crystal & space group & system & functional & remark & highest Γ-point phonon frequency [cm-1] & observed \\
\hline
SrMgAgSn2 & No. 119 & ε_[001] = +1.5%, uniaxial & PBEsol & without LO-TO splitting & 234 & - \\
Zr2MoAg & No. 123 & - & HSE06 & without LO-TO splitting & 231 & - \\
Au2N2C2SO & No. 6 & +2% isotropic strain within the (001) plane & HSE06+D3 & without LO-TO splitting & 2319 & - \\
magnesium oxide & No. 160 & - & r²SCAN & without LO-TO splitting & 660 & MgO (rocksalt, Fm-3m): highest zone-centre phonon = 396.5 cm⁻¹ (single crystal, 295 K, infrared reflectance) \\
HSbS2 & C2/m & - & r2SCAN+D3(BJ) & without LO-TO splitting & 2606 & - \\
SrLaInSn & No. 216 & - & HSE06 & without LO-TO splitting & 124 & - \\
TaNbCN & No. 187 & - & PBEsol & without LO-TO splitting & 693 & - \\
TiPtAuCu & No. 119 & - & r²SCAN & without LO-TO splitting & 230 & - \\
Sn4PbGeSi2 & No. 8 & - & LDA & without LO-TO splitting & 376 & - \\
Be2CdZn2S5 & No. 160 & P = 12 GPa & PBEsol & without LO-TO splitting & 694 & - \\
Cu2SiSe2Te & Imm2 & - & r²SCAN & without LO-TO splitting & 412 & - \\
LuMoO4Cl & P-1 & +2% biaxial strain in the (001) plane, other dimensions held & PBEsol & without LO-TO splitting & 931 & - \\
V6IrAl & No. 200 & - & PET-OMat-S (machine-learned potential) & without LO-TO splitting & 357 & - \\
InGa2Al3As6 & No. 156 & - & PBEsol & without LO-TO splitting & 373 & - \\
BaNbP2O8 & No. 12 & under uniaxial strain of +2.25% in the [100] direction, other dimensions fixed & r²SCAN & without LO-TO splitting & 1180 & - \\
infinite-layer SrCuO2 & P4/mmm & +0.75% uniaxial strain along [100] & r²SCAN & without LO-TO splitting & 523 & unstrained SrCuO2 (Cmcm): highest zone-centre phonon = 580 cm⁻¹ (single crystal, polarized far-infrared reflectivity fit) \\